hybrid DFT (HSE06) predicts that BaGa$_2$B$_2$O$_7$ [Cmcm] (-1.5% biaxial strain in the (001) plane) has a volume of 12.2 Å³/atom. In the lab, unstrained BaGa2B2O7 (Cmcm) shows a volume of 12.36 Å³/atom (diffraction).
LDA (VWN) gives neon [Fm$\bar{3}$m] a calculated smallest direct gap of 11.58 eV. Experimentally, Ne (Fm-3m) has a band gap of 21.58 eV (at an unstated temperature, by optical transmission, on a film).
HSE06+D3(BJ) gives VHf$_2$Pt$_2$S$_{10}$ [P$\bar{3}$m1] a net magnetic moment of 0.00 μB/atom.
DFT (PBEsol) gives CoCr$_2$TiSe$_6$ [R3] a net magnetic moment of 0.50 μB/atom.
DFT (PBEsol) gives MgInSnPb [P4mm] a volume of 25.9 Å³/atom.
DFT (PBEsol) predicts that Ti$_4$NbCo$_5$ [P4/mmm] (at 4 GPa) has a volume of 12.5 Å³/atom.
DFT (PBEsol) gives Sc2Ge2O7 [C2/m] (at 9 GPa) a mean electron effective mass of 0.59 m_e.
HISS predicts that Be$_8$HfNb$_3$ [Fmmm] has a calculated band gap of 0.00 eV.